1. KBi(SO4)2 (P-3, #147): r²SCAN atomic volume 15 Å³ per atom
2. In2Pb4Sn (R-3m): r2SCAN+rVV10 atomic volume 29 Å³ per atom
3. Ba2AuBi4 (Amm2, #38): PBE atomic volume 35 Å³ per atom
4. AuCu3-type YPd3: PBE atomic volume 18 Å³ per atom [experiment: volume = 16.83 Å³/atom (diffraction)]
5. CsNaO (P2_1/c, #14): r2SCAN+rVV10 atomic volume 23 Å³ per atom
6. LiScSiAs (P4/nmm): r²SCAN atomic volume 17 Å³ per atom
7. TlPbBi (P63mc): r2SCAN+rVV10 atomic volume 30 Å³ per atom
8. RbPH2 (P2_1/m, #11): HSE06 atomic volume 24 Å³ per atom
9. CsAsH2 (P4/mbm, #127): r2SCAN+rVV10 atomic volume 23 Å³ per atom
10. magnesium carbodiimide (R-3m, #166): r²SCAN atomic volume 11 Å³ per atom
11. potassium metaborate (Pnma, #62): r²SCAN atomic volume 14 Å³ per atom [experiment: KBO2 (R-3c): volume = 14.37 Å³/atom (diffraction)]
12. mercury(I) molybdate (Cmcm, #63): r²SCAN atomic volume 19 Å³ per atom